When a native Ga interstitial (Ga_i) in triclinic ordered In0.5Ga1.5O3 (space group P-1) is calculated with the study of a defect (r2SCAN, against HSE06's band edges), the defect formation energy E_f (EF at midgap, most favorable chemical potentials) is -0.39 eV and the interstitial formation energy at mid-gap (elemental reference) is -0.98 eV. When a dilute W dopant in monoclinic Ti2Hf2N3 (space group C2/m) is calculated with DFT (r2SCAN), the tungsten heat of solution is 1.93 eV, the solution energy of W at the solubility limit is 1.96 eV and the V(cell with one W solute) − V(pristine cell) is -0.6 Å3. We ran DFT (r2SCAN) on L12 SnPd3(111) (space group Pm-3m) and found that its surface energy is 1.3 J/m^2. When a dilute Cr dopant in orthorhombic Ta4SiC2 (space group Cmcm) is calculated with DFT (r2SCAN), the chromium heat of solution is 0.09 eV, the solution energy of Cr at the solubility limit is 0.45 eV and the V(cell with one Cr solute) − V(pristine cell) is -3.5 Å3. When hexagonal pentaniobium trisilicide is calculated with DFT (r2SCAN), the maximum zone-center phonon frequency without the nonanalytic correction is 437 cm⁻¹. When orthorhombic Pt2YSi(100) (space group Pnma) is calculated with DFT (r2SCAN), the WF is 2.8 eV. When orthorhombic SnTiO4(100) (space group Cmmm) is calculated with DFT (r2SCAN), the valence band maximum below the vacuum level is 7.5 eV. We ran DFT (r2SCAN) on hexagonal Ga6Ni6Mg (space group P6/mmm) and found that its bulk modulus is 147 GPa. We ran DFT (r2SCAN) on orthorhombic Pd2YGe (space group Pnma) and found that its density ρ is 8.53 g cm⁻³, its formation energy ΔEcp relative to the most competing phases is -14 meV/atom, its cohesive energy is 4.99 eV atom⁻¹ and its total DOS at the Fermi energy is 0.34 per eV per atom. When 211 MAX phase AlTi2C is calculated with DFT (r2SCAN), the shear modulus G is 124 GPa and the Young's modulus is 290 GPa. Measurements on it find a shear modulus of 118 GPa (polycrystal, ultrasonic speeds of sound) and a Young's modulus of 277 GPa (polycrystal, ultrasonic speeds of sound). When Sc2SnO2 (space group I4/mmm) is calculated with hybrid DFT (HSE06), the theoretical band-gap energy is 0.0 eV. We ran derived from HSE06, and from a hydrogen-like model (on r2SCAN's band mass), and from the study of a defect (r2SCAN, against HSE06's band edges) on I substituting for Te (I_Te) in monoclinic ThTl4Te4 (space group C2/m) and found that its ionized donor formation energy with the Fermi level at the conduction band minimum is 1.31 eV.